Computed values

Crystal	Symmetry	Theory	Result	expt.
AgZn2GaTe4	I-42m, tetragonal	r2SCAN and r2SCAN+rVV10	ordinary index of refraction no (E ⊥ c) 2.963; n (E ∥ c) 2.964	-
MoO3	Pna21, orthorhombic	r2SCAN	index of refraction for a-polarized light 2.087; n (E ∥ b) 2.219; n (E ∥ c) 2.573	MoO3 (Pnma): refractive index = 2.3
Cs3Ta(O2)4	I-42m, tetragonal	r2SCAN	ordinary index of refraction no (E ⊥ c) 1.656; n (E ∥ c) 1.669	-
alpha-eucryptite (LiAlSiO4)	R3, rhombohedral	r2SCAN	ordinary index of refraction no (E ⊥ c) 1.572; n (E ∥ c) 1.584	refractive index = 1.572 (for visible light polarised in the basal plane), refractive index = 1.586 (for visible light polarised along c)
Zn2SnGeN4	I-4, tetragonal	r2SCAN	ordinary index of refraction no (E ⊥ c) 2.532; n (E ∥ c) 2.551	-
Ba4Ti3O10	Fmm2, orthorhombic	r2SCAN	index of refraction for a-polarized light 2.254; n (E ∥ b) 2.249; n (E ∥ c) 2.196	-
Mg4TeSe3	R3m, rhombohedral	r2SCAN	ordinary index of refraction no (E ⊥ c) 2.118; n (E ∥ c) 2.111	-
RbCu2TaSe4	Ama2, orthorhombic	r2SCAN	index of refraction for a-polarized light 2.303; n (E ∥ b) 2.235; n (E ∥ c) 2.457	-
4H-SnSe2	-	r2SCAN and r2SCAN+rVV10	ordinary index of refraction no (E ⊥ c) 3.151; n (E ∥ c) 2.756	SnSe2 (P-3m1): refractive index = 3.26 (in the basal plane), refractive index = 2.88 (along c)
Sr3WN4	Pmn21, orthorhombic	r2SCAN	index of refraction for a-polarized light 2.153; n (E ∥ b) 2.134; n (E ∥ c) 2.158	-
Ca2MgWN4	Pmn21	r2SCAN	index of refraction for a-polarized light 2.184; n (E ∥ b) 2.133; n (E ∥ c) 2.170	-
C3H4AgN3	Pna21	r2SCAN	index of refraction for a-polarized light 1.826; n (E ∥ b) 1.854; n (E ∥ c) 1.648	-
Pb4Zr3TiO12	P1	r2SCAN	refractive index with the optical electric field at polar angle 72° from the z-axis and azimuthal angle −95° from the x-axis 2.352; refractive index with the optical electric field at polar angle 23° from the z-axis and azimuthal angle 126° from the x-axis 2.426; refractive index with the optical electric field at polar angle 76° from the z-axis and azimuthal angle −1° from the x-axis 2.431	-
AlPS4	P-42c	r2SCAN	ordinary index of refraction no (E ⊥ c) 2.047; n (E ∥ c) 2.008	-
Pb2ZrTiO6	P4mm, tetragonal	r2SCAN	ordinary index of refraction no (E ⊥ c) 2.426; n (E ∥ c) 2.358	PbZr0.5Ti0.5O3 (alloy, P4mm): refractive index = 2.54 (film, ellipsometry at 633 nm)
BaCaZnP2	Cmc21	r2SCAN	index of refraction for a-polarized light 2.987; n (E ∥ b) 2.980; n (E ∥ c) 2.955	-
CuAl2AsSe2	I-4m2, tetragonal	r2SCAN	ordinary index of refraction no (E ⊥ c) 2.695; n (E ∥ c) 2.743	-
ZnTa2O6	P321, trigonal	r2SCAN	ordinary index of refraction no (E ⊥ c) 2.234; n (E ∥ c) 2.361	-
ZnBeTe2	Cm, monoclinic	r2SCAN and r2SCAN+rVV10	refractive index with the optical electric field at polar angle 81° from the z-axis and azimuthal angle 0° from the x-axis 2.706; n (E ∥ b) 2.709; refractive index with the optical electric field at polar angle 9° from the z-axis and azimuthal angle 180° from the x-axis 2.731	-
SnB2O3F2	P31m, trigonal	r2SCAN	ordinary index of refraction no (E ⊥ c) 1.816; n (E ∥ c) 1.783	-
Pb5Zr4TiO15	Cm, monoclinic	r2SCAN	refractive index with the optical electric field at polar angle 66° from the z-axis and azimuthal angle 180° from the x-axis 2.298; refractive index with the optical electric field at polar angle 24° from the z-axis and azimuthal angle 0° from the x-axis 2.375; n (E ∥ b) 2.384	-
hexagonal TbInO3	P63cm, hexagonal	r2SCAN	ordinary index of refraction no (E ⊥ c) 2.016; n (E ∥ c) 2.044	-
NH4TiOF3	Pma2	r2SCAN	index of refraction for a-polarized light 2.070; n (E ∥ b) 1.628; n (E ∥ c) 1.614	-
CdAlAsSe	R3m, rhombohedral	r2SCAN and r2SCAN+rVV10	ordinary index of refraction no (E ⊥ c) 2.699; n (E ∥ c) 2.774	-
CuAlSeS	Cc, monoclinic	r2SCAN	refractive index with the optical electric field at polar angle 32° from the z-axis and azimuthal angle 180° from the x-axis 2.520; n (E ∥ b) 2.550; refractive index with the optical electric field at polar angle 58° from the z-axis and azimuthal angle 0° from the x-axis 2.562	-
K2ThF6	P-62m, hexagonal	r2SCAN	ordinary index of refraction no (E ⊥ c) 1.491; n (E ∥ c) 1.527	K2ThF6 (phase not stated): refractive index = 1.463 (at 589 nm, least principal value), refractive index = 1.488 (at 589 nm, middle principal value)
BaSrSeS	R3m, rhombohedral	r2SCAN	ordinary index of refraction no (E ⊥ c) 2.144; n (E ∥ c) 2.145	-
MgBeS2	Cm, monoclinic	r2SCAN	refractive index with the optical electric field at polar angle 57° from the z-axis and azimuthal angle 0° from the x-axis 2.080; refractive index with the optical electric field at polar angle 33° from the z-axis and azimuthal angle 180° from the x-axis 2.087; n (E ∥ b) 2.091	-
CdBeTe2	Cm	r2SCAN and r2SCAN+rVV10	n (E ∥ b) 2.682; refractive index with the optical electric field at polar angle 84° from the z-axis and azimuthal angle 0° from the x-axis 2.684; refractive index with the optical electric field at polar angle 6° from the z-axis and azimuthal angle 180° from the x-axis 2.766	-
Si2(CN2)N2	Aea2, orthorhombic	r2SCAN	index of refraction for a-polarized light 1.682; n (E ∥ b) 2.084; n (E ∥ c) 1.689	-
Bi6HfO8(PO4)2	C2, monoclinic	r2SCAN	refractive index with the optical electric field at polar angle 84° from the z-axis and azimuthal angle 180° from the x-axis 2.075; n (E ∥ b) 2.172; refractive index with the optical electric field at polar angle 6° from the z-axis and azimuthal angle 0° from the x-axis 2.202	-
ZnIn2Se4	P-42m, tetragonal	r2SCAN and r2SCAN+rVV10	ordinary index of refraction no (E ⊥ c) 2.628; n (E ∥ c) 2.623	-